Computed values

[CHGNet 0.3.0 (machine-learned potential)] wurtzite cadmium telluride, -1% uniaxial strain along [0001] (remark: without LO-TO splitting): highest phonon wavenumber at q = 0 (without LO–TO splitting) = 107 1/cm; vs experiment: unstrained CdTe (F-43m): highest zone-centre phonon 141 cm⁻¹ (Raman scattering)
[GGA-PBEsol] Zr8Pd (I4/mmm, tetragonal): average DOS within approximately ±0.2 eV of the Fermi level = 1.392 states/eV per atom, Voigt–Reuss–Hill shear modulus = 24.31 GPa, isotropic Young's modulus in the Voigt–Reuss–Hill (VRH) scheme = 67.72 GPa, stiffness matrix element C11 = 125.5 GPa, stiffness matrix element C12 = 88.78 GPa, stiffness matrix element C13 = 99.15 GPa
[r²SCAN+D3(BJ)] CrCuSi2Te6 (R3, rhombohedral): net magnetization = 0.20 Bohr magnetons per atom
[rVV10] HgAlSBr (P3m1): formation energy = -0.94 eV atom⁻¹